GeO8SiSn2 (Pmmm) (+1.6% strain applied along the [100] axis) was studied in vdW-DF-C09, where its theoretical minimum direct band gap equals 0.551 eV. KLaHfNbO6 (F-43m) was studied in GGA-PBEsol, where its N(E) within ~0.2 eV of E_F equals 0.252 states/eV per atom. Within GGA-PBE, S (P3121) (remark: doubtful) is found to have a unit-cell parameter a of 5.172 Å. Within GGA-PBEsol, BaCaO6Sn2 (Pm) is found to have a mean Sn-site bond distance (CN = 6) of 2.047 Å. C2Ge2Si3Sn (Pm) (sheared by +2.4% between the [001] and [010] axes) was studied in PET-MAD-S 1.6 (machine-learned potential), where its strain energy per atom equals 1.783 meV per atom and its shearing stress (τ) equals 1.494 GPa. Within CHGNet 0.3.0 (machine-learned potential), BiO6Sc2Ti (R3) is found to have a Voigt–Reuss–Hill shear modulus of 34.28 GPa, an E_VRH of 94.24 GPa, a C11 of 182.1 GPa, a C12 of 116.6 GPa, a C13 of 98.13 GPa and a C33 of 149.2 GPa. Within GGA-PBEsol, LiMg14O16Sb (P4/mmm) (-1.5% biaxial strain parallel to (110)) is found to have a strain energy per atom of 5.111 meV per atom and an average of the two in-plane principal stresses (tension taken as positive) of -5.370 GPa. Within GGA-PBE, W2MoO9 (Cmmm) (+1.2% biaxial strain in the (001) plane) is found to have a unit-cell parameter a of 7.549 Å, a b of 13.05 Å, a lattice parameter c of 3.824 Å, a theoretical density of 5.358 g/cm³, a mean NN distance of 1.923 Å and a smallest first-neighbour distance of oxygen of 1.912 Å. Within GGA-PBEsol, BiO6Pb2Ta (Pmm2) (remark: without LO-TO splitting) is found to have a highest Γ-point phonon frequency of 817 cm^-1. Within HSE06@PBE, BaO6PbZr2 (P4/mmm) is found to have a theoretical minimum direct band gap of 4.927 eV. Within r2SCAN meta-GGA, cubic CoLaO3 (Pm-3m) (at 2.5 GPa) (remark: doubtful) is found to have a highest spin magnetic moment among all atomic sites of 1.522 μB. MgCdZnO3 (Cm) (+3% shear strain between [010] and [001]) was studied in PBEsol+U, where its strain energy per atom equals 2.033 meV per atom and its shearing stress (τ) equals 1.707 GPa. Al7Co4Cu3 (P3m1) (-1.6% strain applied along the [11-20] axis) was studied in EAM (force field) (remark: doubtful: it relaxed to a cell whose proportions differ from the given one's by over 8%), where its strain energy per atom equals 0.985 meV per atom and its longitudinal stress in uniaxial tension (+) or compression (−) equals -1.440 GPa. Pt3S2Se4 (C2/m) (-0.8% strain applied along the [010] axis) was studied in DFT-LDA, where its theoretical band-gap energy equals 0.0 eV. Within GGA-PBEsol, half-Heusler FeSbV (in the unit cell of NbFeSb) is found to have a theoretical minimum direct band gap of 0.834 eV. Within Stillinger-Weber (force field), Hg8S3Se3Te2 (P3m1) is found to have an average volume per atom of 28 A^3/atom. Within PET-OMat-S (machine-learned potential), Al4IrPt3 (R3) is found to have a bulk modulus B_0 of 190 GPa. Within GGA-PBEsol, 6H-SiC (P63mc) (-1% biaxial strain in the (0001) plane) is found to have a relative change in the (0001) interplanar spacing of 0.216 %. CdTe2Zn (P3m1) (+1.5% biaxial strain parallel to (0001)) was studied in bond-order (force field), where its strain energy per atom equals 3.951 meV per atom and its average of the two in-plane principal stresses (tension taken as positive) equals 1.304 GPa. O6Sr2TaTi (I4/m) was studied in GGA-PBEsol, where its N(E) within ~0.2 eV of E_F equals 0.215 states/eV per atom. Within PET-OMat-S (machine-learned potential), Co7Ge3Si3Ti4 (R3m) is found to have a bulk modulus B_0 of 177 GPa. calcite-type BO3V was studied in PET-OMat-S (machine-learned potential), where its average volume per atom equals 9 A^3/atom. Measurements on BO3V (R-3c) find a volume of 8.64 Å³/atom (diffraction). Within GGA-PBE, 2H-GaSb is found to have a bulk modulus B_0 of 45 GPa. In experiments on GaSb (F-43m), the bulk modulus is 56.43 GPa. Within rev-vdW-DF2, Sn2CGe (P-4m2) is found to have a N(E) within ~0.2 eV of E_F of 0.147 states/eV per atom. AlGa2In2N5 (I-4m2) was studied in GGA-PBEsol (remark: doubtful: it includes the strain energy of another functional's geometry), where its E − E(Imm2 ordering) equals 2.705 meV per atom. Within GGA-PBE, Hf3N7Zr4 (C2/m) is found to have a smallest first-neighbour distance of nitrogen of 2.249 Å and a maximum first-shell bond length around nitrogen of 2.317 Å. Within GGA-PBE, CCrTaV (P-3m1) (at 6 GPa) is found to have a N(E) within ~0.2 eV of E_F of 0.665 states/eV per atom. BCl3 (P6_3/m) was studied in PET-MAD-S 1.6 (machine-learned potential), where its average volume per atom equals 24 A^3/atom. In experiments on BCl3 (P63/m), the volume is 26.21 Å³/atom (diffraction). Within PBE+D3(BJ), NbSe8TaW2 (P-6m2) is found to have a N(E) within ~0.4 eV of E_F of 0.376 states/eV per atom, a Voigt–Reuss–Hill shear modulus of 35.57 GPa, an E_VRH of 87.71 GPa, a C11 of 174.3 GPa, a C12 of 45.74 GPa and a C13 of 10.07 GPa. Within PET-OMAD-S (machine-learned potential), HfZr2Ti2N5 (R-3m) (+2% uniaxial strain along [0001]) is found to have an average volume per atom of 11 A^3/atom. Within r2SCAN meta-GGA, Mo2S2SeTe (P3m1) is found to have a theoretical band-gap energy of 0.4 eV. Within GGA-PBE, a two-dimensional structure of MoS6TiW (uniaxially strained in-plane by +1%, normal to a shortest lattice vector, remaining dimensions unchanged) is found to have a strain energy per atom of 1.002 meV per atom and an in-plane uniaxial stress (+ tensile, − compressive) of 1.129 N/m.